| formula | symmetry | case | method | remark | result | measured |
|---|---|---|---|---|---|---|
| Sc4AlGaN6 | C2/m | +1.6% biaxial strain in the (001) plane | PBEsol0 | - | calculated lowest direct band-gap energy E_dir 3.330 eV | - |
| Fe₂CoNi | P4/mmm | - | DFT (LDA) | - | lowest ω_opt(Γ) (< 0 if imaginary) 199.8 cm^-1 | - |
| Cs₂TaNbO₆ | Pmm2 | biaxial ε∥ = -1.2%, (001) plane | DFT-PBE | doubtful | mh* (harmonic average over directions) 1.617 m₀ | - |
| HfSnSe₂Te₂ | - | 2D sheet | DFT-PBEsol | - | E_vac − EF 5.53 eV | - |
| SbAl₅P₃As₃ | Cm | - | GFN1-xTB (tight binding) | - | V/N 20.4 Å3/atom | - |
| LuYO3 | P3m1 | - | DFT-PBEsol | - | single-crystal elastic constant C13 106.1 GPa; single-crystal elastic constant C33 192.2 GPa; single-crystal elastic constant C44 91.64 GPa; νH 0.358; polycrystalline longitudinal sound velocity 5.270 km/s; transverse elastic wave velocity in the polycrystal 2.480 km/s | - |
| BN | F-43m | - | GW (G0W0 from PBE) | - | calculated lowest direct band-gap energy E_dir 10.96 eV | BN (hexagonal (layered), P63/mmc): smallest direct gap = 6.42 eV (film, 300 K, photocurrent excitation spectroscopy) |
| BaSrSb₄O₁₂ | P2/m | - | DFT-PBEsol | - | effective mass of electrons 0.41 m₀ | - |
| HfZrO4 | Pmmn | +2% biaxial strain in the (001) plane | DFT-PBEsol | - | calculated lowest direct band-gap energy E_dir 3.836 eV | - |
| GeSi₄ | C2 | - | DFT-PBE | - | V/N 21.0 Å3/atom | - |
| CuInSn₂O₆ | Pmm2 | - | HSE03 | - | highest spin magnetic moment among all atomic sites 0.069 Bohr magnetons | - |
| Sc₂AlGaO₆ | R3̄ | under 15 GPa pressure | PET-OMAD-S (machine-learned potential) | - | V/N 9.4 Å3/atom | - |
| Cu₄AlGa₃O₈ | P3̄m1 | biaxial ε∥ = -1.2%, (0001) plane | DFT-PBE | - | V/N 10.9 Å3/atom | - |
| Ti2V2Si3Ge | Pmmm | - | DFT-PBEsol | - | near-Fermi-level density of states (DOS, window half-width ≈ 0.2 eV) 0.651 states/eV per atom | - |
| AuCu I | - | - | DFT-PBEsol | - | near-Fermi-level density of states (DOS, window half-width ≈ 0.2 eV) 0.306 states/eV per atom; avg. Fermi velocity vF 10.71 10⁵ m/s; G_VRH 37.74 GPa; Hill-averaged Young's modulus 105.5 GPa; single-crystal elastic constant C11 206.8 GPa; single-crystal elastic constant C12 148.6 GPa | AuCu (fcc, Fm-3m): Young's modulus = 102.97 GPa (polycrystal) |
| WMoSe₃Te | P3m1 | - | hybrid DFT (HSE06) | - | calculated lowest direct band-gap energy E_dir 1.170 eV | - |
| BaVS₃ | P6₃/mmc | - | DFT-PBE | doubtful: it includes the strain energy of another functional's geometry | ΔHf -1.41 eV per atom | - |
| MnNbGa2 | Pmn21 | - | DFT (r2SCAN) | not the ground state | near-Fermi-level density of states (DOS, window half-width ≈ 0.2 eV) 0.535 states/eV per atom; degree of spin polarisation around EF 9.49 %; highest spin magnetic moment among all atomic sites 3.018 Bohr magnetons | - |
| Mo₂Ta₂Se₃Te₅ | - | 2D sheet, at the lattice parameters of Mo₂V₂Se₃Te₅ | PBE+D3(BJ) | doubtful | E_vac − EF 4.56 eV | - |
| BiRu₂AsO₆ | R3 | biaxial ε∥ = -0.5%, (0001) plane | DFT-PBEsol | - | strain energy 0.616 meV/atom; average in-plane normal stress (+ tensile, − compressive) -1.593 GPa | - |
| BaSrZr₂O₆ | Pmm2 | biaxial ε∥ = -1.5%, (001) plane | MACE-MPA-0 (machine-learned potential) | - | V/N 14.9 Å3/atom | - |
| WSe₂ | - | 2D sheet | vdW-DF2 | - | electron affinity 4.23 eV | - |
| SrSn₂Si₂ | P3̄m1 | +2.25% [0001] uniaxial strain | DFT-PBEsol | doubtful | near-Fermi-level density of states (DOS, window half-width ≈ 0.2 eV) 0.278 states/eV per atom | - |
| Sn₃P₄ | P6₃/m | - | PET-OMat-S (machine-learned potential) | - | single-crystal elastic constant C44 15.09 GPa | - |